Hf4TeS (Amm2) was studied in r²SCAN, where its theoretical band gap equals 0.00 eV.

Within revPBE0, the point defect Te<sub>Sc</sub> in rhombohedral ScCuO<sub>2</sub> (site fraction 1/7) (remark: doubtful) is found to have a theoretical largest gap near E<sub>F</sub> of 2.048 eV. Experimentally, undoped ScCuO2 (3-layer polytype, R-3m) has an optical gap of 3.88 eV (powder, UV-vis absorption spectra).

The (001) facet of NiPt (#141) (film thickness 3.8 Å) was studied in PBEsol+DMFT, where its largest long-lived d-shell local moment in the paramagnetic state equals 0.598 μB, its maximum instantaneous local moment of a d shell equals 1.074 μB and its quasiparticle mass renormalization equals 2.139.

The neutral point defect Vac<sub>O</sub> (site 2 of 4) in Ti<sub>3</sub>SiO<sub>8</sub> (#10) (48-atom supercell, elemental reference states) was studied in r²SCAN (remark: doubtful), where its defect formation energy equals 5.19 eV.

Within r²SCAN, the point defect I<sub>S</sub> (site 4 of 7) in CdZn<sub>6</sub>S<sub>7</sub> (#160) (site fraction 1/21) is found to have a substitution energy E<sub>sub</sub> of 2.91 eV.

Within r²SCAN, Cr<sub>2</sub>ZrS<sub>4</sub> (#12) is found to have a net magnetic moment μ of 0.92 Bohr magnetons per atom.

The neutral point defect Vac<sub>Ge</sub> in ScGeNbO<sub>6</sub> (#102) (36-atom supercell) was studied in GGA-PBEsol (remark: doubtful: the cell isn't fully relaxed), where its theoretical largest gap near E<sub>F</sub> equals 2.076 eV and its theoretical energy separation between the highest filled and lowest empty states equals 0.000 eV.

Within PET-OMAD-S (machine-learned potential), the point defect Se<sub>P</sub> in B8 AlP (site fraction 1/18) is found to have a substitution energy E<sub>sub</sub> of -0.78 eV.